Computed values

| Compound | Symmetry | System | Functional | Result | measured |
|---|---|---|---|---|---|
| trigonal Zr2MgCF4 | P-3m1, No. 164 | - | r²SCAN+rVV10 | volume per atom 12.7 A^3/atom | - |
| hexagonal Al4YB | P6/mmm, No. 191 | wavelength: 250, thickness: 10 | PBE, for the best-conducting or the mean polarisation | energy ħω_pl of the lowest plasma resonance (highest-conductivity or mean polarisation) 15.10 eV | - |
| tetragonal Ti5Sr4P2O9 | P4/mbm, No. 127 | - | r²SCAN | ρ 4.82 g/cm³; formation energy ΔEcp relative to the most competing phases 16 meV atom⁻¹; cohesive energy 6.05 eV/atom; density of states at the Fermi level 0.31 per eV per atom | - |
| orthorhombic NbO2I | Pnma, No. 62 | - | r²SCAN+rVV10 | calculated energy gap 1.10 eV | - |
| tetragonal Al4CoScSi | P4/mmm, No. 123 | - | phonons alone in PBEsol, at 300 K | electronic mean free path ℓ at T = 300 K 12.9 nm | - |
| Rb2SrMgI6 | Cmc21 | - | r²SCAN | magnetic moment 0.00 Bohr magnetons per atom | - |
| tetragonal CdLi2SiO4 | I-4, No. 82 | - | r²SCAN+rVV10 | volume per atom 11.1 A^3/atom | CdLi2SiO4 (Pnma): volume = 11.11 Å³/atom (diffraction) |
| orthorhombic MgSbAs | I212121, No. 24 | - | HSE06 with spin-orbit coupling | offset of the lowest direct bandgap above the fundamental bandgap (HSE06 hybrid functional with spin–orbit interaction) 0.00 eV; decrease in the HSE06 bandgap on including SOC 0.09 eV | - |